Simulation summary

HSE03 gives beta-SiC a calculated bandgap energy of 2.03 eV. Experimentally, it has a band gap of 2.23 eV (3C, 298 K, indirect).

HSE06@PBE gives wurtzite AlP (11-20) (9.7 Å thick) a calculated bandgap energy of 2.61 eV. When bulk AlP (F-43m) is measured, the band gap is 2.45 eV (300 K, indirect absorption edge).

GGA-PBEsol gives the (11-20) surface of ZnPtAs2 (R3m) (6.0 Å film) a calculated bandgap energy of 0.00 eV.

HSE06@PBE gives InAl2BP4 (Pm) a calculated bandgap energy of 1.32 eV.

HSE gives Mg3Zn2CdTe6 (P31m) a calculated bandgap energy of 2.18 eV.

GGA-PBE gives CuGaSeTe (Cc) (remark: doubtful: the gap is so narrow that the bands may be crossed or inverted) a calculated bandgap energy of 0.10 eV. Measurements on CuGaSeTe (I-42d) find a band gap of 1.4 eV (film, optical transmittance and reflectance).

GGA-PBEsol predicts that the (010) surface of monoclinic KO3Cl (P21/m) (11.2 Å film) has a calculated bandgap energy of 5.15 eV. When bulk KO3Cl (P21/m) is measured, the band gap is 8.0 eV (reflection and photoemission yield spectra).

HSE06@PBE predicts that AlGa2N3 (100) (Imm2) (7.9 Å thick) has a calculated bandgap energy of 3.05 eV. In the lab, AlGa2N3 (alloy, P63mc) shows a band gap of 4.09 eV (film, photoluminescence peak).

GGA-PBE gives WMoSi4 (001) (I41/amd) (3.9 Å thick) a calculated bandgap energy of 0.00 eV.

HSE06@PBE predicts that a sheet of In3GaTeSe3 (Cm) (1 layer) has a calculated bandgap energy of 1.99 eV.

r²SCAN predicts that ScInGe2O7 (C2) has a calculated bandgap energy of 3.35 eV.

HSE predicts that Ga3PO7 (R3m) has a calculated bandgap energy of 4.99 eV.

BLYP predicts that the (001) surface of alpha-cristobalite-like CO2 (P41212) (4.2 Å film) has a calculated bandgap energy of 5.21 eV.

AM05 gives a (10-10) film of ZnTe (about 7 Å thick, with Se for the outermost Te) a calculated bandgap energy of 1.88 eV.

LDA gives LiIr3 (100) (Imm2) (8.0 Å thick) a calculated bandgap energy of 0.00 eV.

HSE gives a (001) slab of low cristobalite (SiO2) (5.3 Å thick) a calculated bandgap energy of 4.98 eV. Measurements on bulk SiO2 (quartz, P3121) find a band gap of 9.0 eV (approximate).

LDA predicts that a sheet of Al2TeSe (R3m) (layer number N = 1) has a calculated bandgap energy of 1.57 eV.

HSE06@PBE gives MgZnSSe (11-20) (P3m1) (6.1 Å thick) a calculated bandgap energy of 3.62 eV.

r²SCAN predicts that LiInSe2 (010) (Pna21) (12.6 Å thick) has a calculated bandgap energy of 2.31 eV. In the lab, bulk LiInSe2 (Pna21) shows a band gap of 2.86 eV.

GGA-PBEsol predicts that YCu2Er (Fm-3m) has a calculated bandgap energy of 0.00 eV.

r²SCAN predicts that Bi2Sb4Se6Te3 (C2/m) has a calculated bandgap energy of 0.60 eV.

HSE predicts that NaBiS2 (11-20) (R-3m) (16.1 Å thick) has a calculated bandgap energy of 2.21 eV. In the lab, NaBiS2 (alloy, Fm-3m) shows a band gap of 1.4 eV (nanostructure, optical absorption).

r2SCAN+rVV10 gives Pt2GeSi (100) (Pmma) (4.9 Å thick) a calculated bandgap energy of 0.00 eV.

PBE+D3(BJ) predicts that SbSeI (Pnma) has a calculated bandgap energy of 1.31 eV. Experimentally, it has a band gap of 1.7 eV.

LDA gives SnGe3Si8 (C2) (remark: doubtful: it relaxed to a cell whose proportions differ from the given one's by over 8%) a calculated bandgap energy of 0.33 eV.

GGA-PBEsol predicts that hexagonal-diamond Ge (11-20) (P63/mmc) (hydrogen-terminated film, 6.0 Å thick) has a calculated bandgap energy of 1.88 eV.

GGA-PBE gives Al4P2AsSb (Pm) a calculated bandgap energy of 0.57 eV.

HSE06@PBE gives LuTaO4 (Cmmm) a calculated bandgap energy of 4.62 eV.

r²SCAN gives IrRu3Rh6Ni2Al12 (Fmm2) a calculated bandgap energy of 0.00 eV.

r²SCAN gives VWO4 (Pc) a calculated bandgap energy of 0.00 eV.

rVV10 gives a sheet of Nb2S5 (Pmmn) (2-layer-thick film) a calculated bandgap energy of 0.79 eV.

HSE06@PBE gives zinc-blende ZnO (110) (9.8 Å thick) a calculated bandgap energy of 2.70 eV. Experimentally, bulk ZnO (zinc blende, F-43m) has a band gap of 3.27 eV.